Computed values

NaFeO2 (C2/m); DFT-PBEsol; volume per atom: 10.4 A^3/atom [experimental value: NaFeO2 (Pna21): volume 13.60 Å³/atom (diffraction)]
orthorhombic Ba₃B₂As₄ (P2₁2₁2₁), 2 GPa; PET-OMat-S (machine-learned potential); volume per atom: 30.4 A^3/atom
trigonal SnSi₄C₅ (P3m1); GFN1-xTB (tight binding); volume per atom: 11.6 A^3/atom
hexagonal Pd₆GeSi₂ (P6̄), under uniaxial strain of +1% in the [0001] direction; SCAN; volume per atom: 14.2 A^3/atom
HfZrN2 (P-3m1), -1.5% uniaxial strain along [11-20]; DFT (LDA); volume per atom: 11.3 A^3/atom
trigonal GaAl₂ (P3̄m1), (0001) in-plane biaxial strain of +2.4%; DFT-PBEsol (remark: doubtful: the k-mesh, or the interpolation on it, may be too coarse); volume per atom: 17.0 A^3/atom
cubic Ge₃Sb₄ (Fd3̄m); PET-OMAD-S (machine-learned potential); volume per atom: 28.1 A^3/atom
Ga4P3Sb (Amm2); DFT-PBE; volume per atom: 23.2 A^3/atom
Gd6Ag23Ge (Fm-3m); PBE+U; volume per atom: 20.8 A^3/atom
trigonal MgSn₂O₃ (P3m1); DFT-PBE; volume per atom: 18.2 A^3/atom
monoclinic Zn₂Te₃O₈ (C2/c), (001) in-plane biaxial strain of +3%; DFT-PBEsol; volume per atom: 15.1 A^3/atom [experimental value: unstrained Zn2Te3O8 (C2/c): volume 14.82 Å³/atom (diffraction)]
Ta2TiVGe4 (P2/m); PET-OMat-S (machine-learned potential); volume per atom: 17.4 A^3/atom
rhombohedral Fe₃PtNi₃ (R3m), (0001) in-plane biaxial strain of -2.4%; PET-OMat-S (machine-learned potential); volume per atom: 11.7 A^3/atom
tetragonal CdAs₂ (I4₁22), (001) in-plane biaxial strain of +2%; PET-OMAD-S (machine-learned potential); volume per atom: 25.3 A^3/atom
hexagonal InGaSSe (P6̄m2), under uniaxial strain of -1% in the [0001] direction; PBE+D3(BJ); volume per atom: 25.1 A^3/atom
Ba2ZrTiO6 (Fm-3m), +3% biaxial strain in the (001) plane; DFT-PBE; volume per atom: 14.6 A^3/atom
cubic TaC; MS2; volume per atom: 11.0 A^3/atom [experimental value: volume 11.04 Å³/atom (diffraction)]
rhombohedral CdMg₄S₃Se₂ (R3m); DFT-PBEsol; volume per atom: 24.4 A^3/atom
orthorhombic Ta₂NbWO₈ (Imm2), (001) in-plane biaxial strain of -1.6%; PET-MAD-S 1.6 (machine-learned potential); volume per atom: 11.4 A^3/atom
tetragonal Pb₂SnHf₃O₉ (P4/mmm); DFT-PBEsol; volume per atom: 13.9 A^3/atom
tetragonal ZrOS; DFT-PBEsol; volume per atom: 13.4 A^3/atom [experimental value: ZrOS (P213): volume 15.40 Å³/atom (diffraction)]
trigonal NbTa₂ (P3̄m1); DFT-PBE; volume per atom: 18.2 A^3/atom
cubic TiC, 7.5 GPa; AM05; volume per atom: 9.6 A^3/atom [experimental value: TiC (Fm-3m) at ambient pressure: volume 10.13 Å³/atom (diffraction)]
cubic InBTeF₄ (F4̄3m); DFT-PBEsol; volume per atom: 15.4 A^3/atom